crystal  symmetry  system  theory  result  lab value
iseite (Mn2Mo3O8)  -  -  optB86b-vdW  a-axis length 5.794 Å; lattice constant c 10.138 Å  a = 5.798, c = 10.271 Å (single crystal, 300 K, single-crystal X-ray diffraction)
CsCl-type TlCl  -  -  B3LYP  electronic contribution to the dielectric constant 4.22  electronic permittivity 5.1 (square of refractive index)
UB2  P6/mmm, hexagonal  -  r²SCAN+D3  heat of formation -0.60 eV per atom  formation enthalpy -161.6 kJ/mol (298 K)
cerussite (PbCO3)  Pnma  -  DFT-HSE06  heat of formation -1.41 eV per atom  formation enthalpy -699.2 kJ/mol (cerussite, 298.15 K)
A-type Ce2O3  -  -  DFT-PBEsol  heat of formation -3.31 eV per atom  formation enthalpy -1800 kJ/mol (298 K)
Ba3V2O8  R-3m, rhombohedral  -  r²SCAN0  a-axis length 5.767 Å; lattice constant c 21.227 Å  a = 5.78, c = 21.34 Å (single crystal, 298 K)
ThO2  Fm-3m  on the r2SCAN structure  DD-r²SCANH with spin-orbit coupling  calculated energy gap 6.90 eV  band gap 5.75 eV
Tl6SI4  P4/mnc, tetragonal  -  HSEsol  calculated energy gap 1.93 eV  band gap 2.04 eV (direct)